tetragonal cobalt disilicide (space group No. 140); PET-OMat-S (machine-learned potential); V/N 12.2 A^3/atom [measured: CoSi2 (Fm-3m): volume 12.87 Å³/atom (diffraction)]
hcp Al (space group P63/mmc); DFT-PBEsol; longitudinal wave velocity of the polycrystalline aggregate 6.315 km s⁻¹; polycrystalline transverse sound velocity 2.881 km s⁻¹; elastic Debye temperature θ_D 381.2 K [measured: Al (Fm-3m): longitudinal speed of sound 6.42 km/s (298 K, rolled); Al (fcc, Fm-3m): Debye temperature 390 K (298 K); Al (phase not stated): transverse speed of sound 3.13 km/s (isotropic average)]
orthorhombic InGa2NAs2 (space group No. 44); DFT-r2SCAN; formation energy -0.21 eV per atom
triclinic PtSCl2 (space group No. 2); r²SCAN+rVV10; largest Cl–ligand distance in the first coordination shell 2.387 Å
1T-stannic selenide (space group No. 164), +0.75% biaxial strain in the (10-10) plane; LDA (VWN); calculated E_g^dir 1.056 eV [measured: unstrained SnSe2 (CdI2 type, P-3m1): smallest direct gap 1.62 eV (single crystal, 300 K, forbidden direct transitions, optical absorption edge)]
monoclinic Mg2SnCdSe4 (space group No. 12); DFT-PBEsol; V/N 22.4 A^3/atom
tetragonal CoNi2Pd2 (space group No. 139); MACE-MPA-0 (machine-learned potential); lowest ω_opt(Γ) (< 0 if imaginary) 99.32 1/cm
rhombohedral GaCoF6 (space group No. 148), at 10 GPa; DFT-r2SCAN; V/N 10.0 A^3/atom
cubic Mn7Ge (space group No. 225); DFT-r2SCAN; electronic density of states near the Fermi level (within about 0.2 eV) 0.974 states/eV per atom; spin polarization near E_F -61.70 %; G_VRH 34.68 GPa; Hill Young's modulus E_H 81.00 GPa; C11 55.65 GPa; C12 33.13 GPa
orthorhombic AgCd2GaS4 (space group No. 31); DFT-PBEsol; V/N 22.8 A^3/atom [measured: volume 23.30 Å³/atom (293 K, diffraction)]
trigonal KLi2AcBi2 (space group No. 164); TASK; calculated bandgap energy 1.64 eV
orthorhombic U2CoPtPb (space group No. 26); OFR2 (remark: doubtful: it includes the strain energy of another functional's geometry); formation energy -0.23 eV per atom
triclinic C14H4S12 (space group No. 2); HSE06+D3(BJ); calculated bandgap energy 2.01 eV
rhombohedral Ca4MgIn3 (space group No. 166); DFT-HSE06; formation energy -0.41 eV per atom
rhombohedral ZnInAsTe (space group No. 160); PET-OMAD-S (machine-learned potential); formation energy -0.29 eV per atom
triclinic ordered Hf0.5Ti0.5MoO5 (space group No. 2), +2.4% uniaxial strain along [001], other dimensions held; DFT-HSE06; calculated bandgap energy 3.73 eV
rhombohedral K5H4Cl (space group No. 166); WC (remark: doubtful); harmonic mean of the directional hole effective masses 2.813 m_0
trigonal Bi2CN2O2 (space group No. 164), +1.2% biaxial strain in the (10-10) plane; PET-OMat-S (machine-learned potential); V/N 16.1 A^3/atom
C20H12I2N4O4 (space group Cc); rVV10; harmonic mean of the directional hole effective masses 1.367 m_0
monoclinic Ga2Al4N3P3 (space group No. 8), -1% biaxial strain in the (100) plane; DFT-HSE06; calculated bandgap energy 1.01 eV
cubic ordered GeTe0.75Se0.25 (space group No. 221); DFT-PBEsol; V/N 24.6 A^3/atom
AgGe (space group P6/mmm); SCAN (remark: doubtful); electronic density of states near the Fermi level (within about 0.2 eV) 0.443 states/eV per atom
Ti3Fe (space group P63/mmc); DFT-r2SCAN; electronic density of states near the Fermi level (within about 0.2 eV) 1.173 states/eV per atom
orthorhombic ordered In0.2Ga0.4Al0.4P (space group No. 21); DFT-PBEsol (remark: doubtful: it relaxed to a cell whose proportions differ from the given one's by over 8%); formation energy -0.42 eV per atom
tetragonal WPtNi6 (space group No. 123); EAM (force field) (remark: without LO-TO splitting); highest-frequency Γ mode without LO–TO splitting 301 1/cm
hexagonal Ni7Sn (space group No. 187); DFT-HSE06 (remark: doubtful); formation energy -0.15 eV per atom
rhombohedral Ag9Al5Cd (space group No. 146); DFT-HSE06; formation energy 0.02 eV per atom
hexagonal yttrium monocarbide (space group No. 187); DFT-r2SCAN; formation energy 0.25 eV per atom
monoclinic Ti2ZrMoS8 (space group No. 10), -2.25% uniaxial strain along [100]; rVV10; electronic density of states near the Fermi level (within about 0.4 eV) 0.420 states/eV per atom; spin polarization near E_F 4.52 %; maximum local spin moment 0.411 Bohr magnetons; E(ε) − E(0) 4.007 meV/atom; longitudinal stress in uniaxial tension (+) or compression (−) -2.829 GPa
chalcopyrite zinc silicon diarsenide (space group No. 122), -1.2% biaxial strain in the (110) plane; DFT-PBEsol; E(ε) − E(0) 3.234 meV/atom; average in-plane stress (tensile positive) -1.940 GPa
hexagonal Sc3O (space group No. 182); WC; electronic density of states near the Fermi level (within about 0.2 eV) 1.435 states/eV per atom
face-centered cubic palladium, +1.5% biaxial strain in the (111) plane; DFT-PBEsol; V/N 14.8 A^3/atom [measured: unstrained Pd (Fm-3m): volume 14.71 Å³/atom (diffraction)]